Crystal, Symmetry, System, observed, Theory, Result
SnSi2O6, C222, "+2.4% biaxial strain in the (001) plane, other dimensions held", -, HSE06@PBE, "computed direct gap Eg,dir 5.036 eV"
rhombohedral Al3Nb2Zn, "R-3m, rhombohedral", -, -, N12, computed electronic band gap 0.00 eV
ilmenite-type O3SiZn, -, "biaxial ε∥ = +2%, (10-10) plane", -, r2SCAN, me* 0.35 m_e
monoclinic H2MnO2, "C2/m, monoclinic", "biaxial ε∥ = -3%, (001) plane", "unstrained H2MnO2 (P-3m1): ordered moment = 4.95 μB (powder, for Mn, low-temperature magnetic structure determination)", LDA+U, maximum local spin moment 4.489 μ_B